{"compound": "PbGeC2", "space_group": "P-4m2", "system": "-1% uniaxial strain along [110]", "method": "PET-OMat-S (machine-learned potential)", "lowest optical phonon at the zone centre (negative if imaginary) [cm⁻¹]": 130.0}
{"compound": "MgAlCH", "space_group": "P4/mmm", "system": "-1.5% uniaxial strain along [110]", "method": "SevenNet-0 (machine-learned potential)", "remark": "doubtful: it relaxed to a cell whose proportions differ from the given one's by over 8%", "lowest optical phonon at the zone centre (negative if imaginary) [cm⁻¹]": 178.6}
{"compound": "Ni₂PBr", "space_group": "P-6m2", "method": "rev-vdW-DF2", "computed band gap [eV]": 0.00}
{"compound": "In₂GaAsSb₂", "space_group": "P3m1", "system": "at 6 GPa", "method": "DFT-PBE", "lowest optical phonon at the zone centre (negative if imaginary) [cm⁻¹]": 23.03}
{"compound": "Zr2PtNi", "space_group": "P4/mmm", "method": "DFT-PBE", "formation energy [eV/atom]": -0.64}
{"compound": "NaCuHfN2", "space_group": "P-4m2", "method": "DFT-PBEsol", "remark": "doubtful", "static dielectric constant": 11.4}
{"compound": "barium lead oxide (BaPbO₂)", "space_group": "P4/mmm", "method": "MACE-MPA-0 (machine-learned potential)", "bulk modulus [GPa]": 77}
{"compound": "KBa4Sb3O", "space_group": "I4/mcm", "system": "-1% uniaxial strain along [001]", "method": "DFT-PBE", "lattice constant a [Å]": 8.980, "lattice constant c [Å]": 16.67, "density [g/cm³]": 4.792, "mean distance to the nearest neighbour [Å]": 2.894, "shortest distance from O to its first shell of neighbours [Å]": 2.567, "longest distance from O to its first shell of neighbours [Å]": 2.567, "expt.": "unstrained KBa4Sb3O (I4/mcm): a = 8.824, c = 16.594 Å"}
{"compound": "Fe-Pt-Ni compound FePt₂Ni₉", "space_group": "P4/mmm", "system": "+2% uniaxial strain along [001]", "method": "DFT (LDA)", "density of states within about 0.4 eV of the Fermi level [states/eV per atom]": 1.404, "spin polarisation near the Fermi level [%]": -46.45, "largest spin moment on one atom [μB]": 2.812}
{"compound": "zirconium titanium platinum silicide (Zr₂TiPtSi₄)", "space_group": "Pm", "system": "+2% biaxial strain in the (001) plane, other dimensions held", "method": "DFT-r2SCAN", "mean distance to the nearest neighbour [Å]": 2.547, "shortest distance from Pt to its first shell of neighbours [Å]": 2.430, "longest distance from Pt to its first shell of neighbours [Å]": 2.679}
{"compound": "GaSbO4", "space_group": "P3121", "method": "MACE-MPA-0 (machine-learned potential)", "lowest optical phonon at the zone centre (negative if imaginary) [cm⁻¹]": 25.73}
{"compound": "tantalum niobium carbide (Ta₆NbC₇)", "space_group": "Immm", "method": "PET-OMat-S (machine-learned potential)", "formation energy [eV/atom]": -0.63}
{"compound": "Be₂Cd₂Se₃Te", "space_group": "Pmm2", "method": "DFT-PBE", "elastic Debye temperature [K]": 251.6}
{"compound": "W₃Ge₂Si₄", "space_group": "Cm", "system": "+0.75% biaxial strain in the (100) plane", "method": "DFT (LDA)", "remark": "doubtful", "density of states within about 0.2 eV of the Fermi level [states/eV per atom]": 0.126}
{"compound": "calcium rhenium hydride (CaReH₉)", "space_group": "P6₃/mmc", "method": "DFT-r2SCAN", "hole mass (harmonic mean over directions) [m_e]": 0.592}
{"compound": "K4PbP2", "space_group": "R-3m", "method": "DFT-PBEsol", "remark": "without LO-TO splitting", "highest zone-center phonon [cm-1]": 236}